Within GLLB-SC, a GeS(11-20) slab in R3m, no. 160 (7.5 Å film) is found to have a computed lowest direct band-gap energy E_dir of 1.763 eV. Experimentally, bulk GeS (Pnma) has a smallest direct gap of 1.6 eV (single crystal, room-temperature absorption). Within DFT (LDA), a Tl3Cl2I(11-20) slab in P-6m2, no. 187 (4.6 Å film) is found to have a computed lowest direct band-gap energy E_dir of 2.827 eV. an ordered In0.5Ga0.5Sb(11-20) slab in P3m1, no. 156 (9.1 Å film) was studied in DFT-PBEsol, where its computed lowest direct band-gap energy E_dir equals 0.978 eV. Experiment gives bulk In0.5Ga0.5Sb (alloy, F-43m) a band gap of 0.43 eV. A freestanding sheet of orthorhombic SnSe in Pnma, no. 62 (2 layers) was studied in HSE06@PBE, where its computed lowest direct band-gap energy E_dir equals 1.440 eV. Experimentally, bulk SnSe (orthorhombic (GeS-type, Pnma)) has a smallest direct gap of 1.07 eV (single crystal, 20 K, photoreflectance). The (010) facet of sinoite (Si2N2O) (11.0 Å film) was studied in PBE+D3(BJ), where its computed lowest direct band-gap energy E_dir equals 3.276 eV. Within PBE+D3(BJ), an In2NP(11-20) slab in P3m1, no. 156 (7.6 Å film) is found to have a computed lowest direct band-gap energy E_dir of 0.710 eV. a BCT-ZnO(110) slab (9.8 Å film) was studied in HSE06@PBE, where its computed lowest direct band-gap energy E_dir equals 2.816 eV. When bulk ZnO (hexagonal, P63mc) is measured, the band gap is 3.35 eV. a corundum-type Ga2O3(0001) slab (4.5 Å film) was studied in DFT-PBEsol, where its computed lowest direct band-gap energy E_dir equals 2.440 eV. In experiments on bulk Ga2O3 (α (corundum), R-3c), the smallest direct gap is 5.3 eV. GaInO3 in R-3, no. 148 was studied in HSE06@PBE, where its computed lowest direct band-gap energy E_dir equals 3.219 eV. In experiments on GaInO3 (β-Ga2O3 type, C2/m), the band gap is 3.3 eV (approximate). Within HSE06@PBE, the (110) surface of orthorhombic tridymite (SiO2) in C2221 (13.2 Å film) is found to have a computed lowest direct band-gap energy E_dir of 3.506 eV. In the lab, bulk SiO2 (P42/mnm) shows an optical gap of 8.75 eV (single crystal, 290 K, optical absorption threshold). Within HSE06@PBE, the (010) surface of HfO2 in Pca21 (10.1 Å film) is found to have a computed lowest direct band-gap energy E_dir of 5.309 eV. Measurements on bulk HfO2 (monoclinic, P21/c) find a smallest direct gap of 5.61 eV (powder, 300 K, diffuse reflectance). The (010) surface of GeSi2N4 in P21/m (7.4 Å film) was studied in PBE0@PBE, where its computed lowest direct band-gap energy E_dir equals 3.011 eV. Within DFT-PBE, an ordered Ga0.2Al0.8As(100) slab in Imm2, no. 44 (6.0 Å film) is found to have a computed lowest direct band-gap energy E_dir of 0.555 eV. A freestanding sheet of ZnSn3O4 in Pmm2, no. 25 (2 layers) was studied in r2SCAN+D3(BJ), where its computed lowest direct band-gap energy E_dir equals 1.778 eV. alpha-quartz GeO2 was studied in PBE0@PBE, where its computed lowest direct band-gap energy E_dir equals 5.910 eV. In the lab, it shows a band gap of 6.6 eV (hexagonal, quartz type). Within HSE06@PBE, an ordered Ge0.5Si0.5C(110) slab in I-42d, no. 122 (11.1 Å film, hydrogen-capped) is found to have a computed lowest direct band-gap energy E_dir of 2.972 eV.